Calculated properties

At the G₀W₀@r²SCAN level, Ga2S3 (space group #164) shows a calculated E_g (G0W0) of 2.86 eV. When Ga2S3 (monoclinic, Cc) is measured, the band gap is 3.05 eV (single crystal, 300 K, thermoreflectance).

At the G₀W₀@r²SCAN level, RbTaNb2O8 (space group Cmcm) (atoms: as cut) shows a calculated E_g (G0W0) of 4.70 eV.

According to G₀W₀@r²SCAN, K2BaO2 (space group #164) has a calculated E_g (G0W0) of 4.21 eV.

According to G₀W₀@r²SCAN, Ca2BeGeSiO7 (space group P21) has a calculated E_g (G0W0) of 7.46 eV.

At the G₀W₀@r²SCAN level, Ta2O5 (space group #5) shows a calculated E_g (G0W0) of 3.91 eV. When Ta2O5 (phase not stated) is measured, the band gap is 3.9 eV.

According to G₀W₀@r²SCAN, Li8Zn4GaGe2VS16 (space group #111) has a calculated E_g (G0W0) of 3.31 eV.

According to G₀W₀@r²SCAN, LiZnSnSbO6 (space group R3) has a calculated E_g (G0W0) of 4.04 eV.

At the G₀W₀@r²SCAN level, RaTe (space group #221) shows a calculated E_g (G0W0) of 2.34 eV.